* CdI2-type VI2: rVV10 largest atomic spin magnetic moment 2.776 μB
* copper silver cobalt bromide CuAgCoBr4 (I-4, No. 82): r2SCANh largest atomic spin magnetic moment 2.605 μB
* barium nickel oxide Ba3NiO4 (R-3c, No. 167): HSEsol largest atomic spin magnetic moment 1.478 μB
* manganese aluminum telluride MnAl2Te4 (I-42m, No. 121), strained +2.25% in shear between [001] and [110]: mTASK largest atomic spin magnetic moment 4.591 μB
* ruthenium silver oxide RuAgO4 (I-4, No. 82): N12-SX largest atomic spin magnetic moment 0.684 μB
* copper fluoride CuF3 (C2/m, No. 12), (001) in-plane biaxial strain of -2.4%: r2SCAN+SOC largest atomic spin magnetic moment 1.127 μB, maximum absolute site-resolved orbital moment m_orb 0.067 μB
* InCrO2 (R-3m), +0.5% biaxial strain in the (11-20) plane: HSE06 largest atomic spin magnetic moment 2.639 μB, total energy per atom referenced to zero strain 0.772 meV atom⁻¹, mean biaxial stress (tension positive) 1.912 GPa
* francium molybdenum copper iodide Fr2MoCuI6 (Fm-3m, No. 225): r2SCAN+rVV10 (remark: not the ground state) largest atomic spin magnetic moment 2.573 μB
* EuLa2O4I (P4/mmm): HSE06 largest atomic spin magnetic moment 6.014 μB
* cesium plutonium chloride Cs2PuCl6 (P-3m1, No. 164), (11-20) in-plane biaxial strain of +2.4%: LDA+U largest atomic spin magnetic moment 4.003 μB
* FeBiB2O6 (R-3, No. 148), in the YFeB2O6 lattice: PBEsol+U largest atomic spin magnetic moment 4.338 μB
* silver manganese indium telluride AgMnInTe3 (P1, No. 1), +3% equibiaxial strain in (100), other strain components zero: HSE06 largest atomic spin magnetic moment 4.499 μB
* TmBi2O4Br (P4/mmm), -0.75% biaxial strain in the (001) plane: HISS (remark: doubtful: the run may have ended in a false, metastable or unconverged electronic or spin state) largest atomic spin magnetic moment 1.948 μB
* Cu2SnSiO6 (Pmm2), +2.25% shear strain between [100] and [010]: PBEsol+SOC (remark: not the ground state) largest atomic spin magnetic moment 0.600 μB, maximum absolute site-resolved orbital moment m_orb 0.064 μB
* NiO (R-3m), -2% uniaxial strain along [1-100]: r2SCANh largest atomic spin magnetic moment 1.670 μB, total energy per atom referenced to zero strain 3.033 meV atom⁻¹, uniaxial normal stress (compression negative) -5.345 GPa; vs experimental value: unstrained NiO (rhombohedral, R-3m): ordered moment 2 μB (for Ni, neutron diffraction)
* strontium nickel phosphide SrNiP (P-6m2, No. 187), in the SrPtP lattice: HSE06 (remark: doubtful) largest atomic spin magnetic moment 0.152 μB
* FeInB2O6 (R-3, No. 148): PBEsol+SOC (remark: not the ground state) largest atomic spin magnetic moment 4.046 μB, maximum absolute site-resolved orbital moment m_orb 0.019 μB
* Ba2SnMnO6 (Fm-3m): r2SCAN+rVV10 (remark: not the ground state) largest atomic spin magnetic moment 2.624 μB
* calcium vanadium oxide Ca2VO3 (C2/m, No. 12): optB86b-vdW largest atomic spin magnetic moment 2.290 μB
* silver iron tin sulfide Ag2FeSnS4 (Fmm2, No. 42): PBEsol+SOC largest atomic spin magnetic moment 3.029 μB, maximum absolute site-resolved orbital moment m_orb 0.029 μB
* NiC2N2SeS (Cm, No. 8), uniaxial strain ε = +3% along [010]: TASK largest atomic spin magnetic moment 1.477 μB
* Mn2GeSe4 (I-42m, No. 121): PBEsol+SOC largest atomic spin magnetic moment 3.875 μB, maximum absolute site-resolved orbital moment m_orb 0.016 μB
* FeBaTeO6 (P312, No. 149): HSE06 largest atomic spin magnetic moment 2.116 μB
* manganese telluride MnTe (Cmc2_1, No. 36): PBEsol largest atomic spin magnetic moment 4.123 μB; vs experimental value: MnTe (P63/mmc): ordered moment 4.62 μB (for Mn, at 2 K, by neutron diffraction, on a single crystal)